Simulation summary

- CoPW (P-62m): r2SCAN average volume per atom 12 Å3/atom
- I10PdY6 (P-1): r2SCAN+rVV10 average volume per atom 37 Å3/atom
- AuI4Li (P-1): r2SCAN+rVV10 average volume per atom 34 Å3/atom [experimental value: AuI4Li (P21/c): volume = 33.09 Å³/atom (diffraction)]
- CuMn4S8 (R-3): r2SCAN average volume per atom 19 Å3/atom
- Nb2Ni3Sn3Zn (I-4m2): r2SCAN average volume per atom 18 Å3/atom
- Al11Cs16Lu5O32 (P1): HSE06 average volume per atom 21 Å3/atom
- Ba2RhNbO6 (Fm-3m): HSE06 average volume per atom 13 Å3/atom
- Cr2Mg3Mn2Se7 (C2/m): r2SCAN+rVV10 average volume per atom 20 Å3/atom
- CrPZr (Pnma): r2SCAN average volume per atom 15 Å3/atom
- Rb2Sn(CO3)2 (R-3m): r2SCAN average volume per atom 16 Å3/atom
- rutile GeO2 (P42/mnm): r2SCAN+rVV10 average volume per atom 9 Å3/atom [experimental value: volume = 9.22 Å³/atom (diffraction)]
- CuNa2P (Cmcm): r2SCAN average volume per atom 19 Å3/atom [experimental value: volume = 20.05 Å³/atom (diffraction)]
- AuRb5Sn4 (Cc): r2SCAN average volume per atom 47 Å3/atom
- Ba2Pt (R-3m): r2SCAN+rVV10 average volume per atom 44 Å3/atom
- AgNaPb2 (Cmcm): r2SCAN average volume per atom 27 Å3/atom
- FeNaO8Se2 (C2/m): r2SCAN+U average volume per atom 13 Å3/atom [experimental value: volume = 13.34 Å³/atom (diffraction)]
- LaRu3Si2 (P6/mmm): r2SCAN average volume per atom 17 Å3/atom [experimental value: LaRu3Si2 (P63/m): volume = 16.55 Å³/atom (diffraction)]
- Cd3PoTe3Tl2 (P2_1/m): r2SCAN+rVV10 average volume per atom 34 Å3/atom
- Hg2Li3Te4Tl (P-3m1): r2SCAN average volume per atom 29 Å3/atom
- F2Mn5O4 (P-4m2): r2SCAN+U average volume per atom 13 Å3/atom
- Ba3Cl4Se (I4/mcm): PBE average volume per atom 31 Å3/atom
- Li2HPO4·2H2O (P1): r2SCAN+rVV10 average volume per atom 8 Å3/atom
- Fe6H2InZn (P-6m2): r2SCAN average volume per atom 11 Å3/atom
- FeGe4P4 (P1): r2SCAN average volume per atom 17 Å3/atom
- Au3IrZn4 (R3): r2SCAN average volume per atom 15 Å3/atom
- NiO2Rb (Pmmn): r2SCAN+rVV10 average volume per atom 15 Å3/atom
- AsO6Re2 (C2/c): r2SCAN average volume per atom 12 Å3/atom
- CuFeO3SSr2 (P4/nmm): r2SCAN average volume per atom 15 Å3/atom
- Cu2GeMn2S5 (C2): r2SCAN average volume per atom 19 Å3/atom
- Co2LaZn2 (I4/mmm): PBE average volume per atom 17 Å3/atom
- FeMnS2 (P-42c): r2SCAN average volume per atom 20 Å3/atom
- C2I2O2Pt (Cmce): r2SCAN+D4 average volume per atom 28 Å3/atom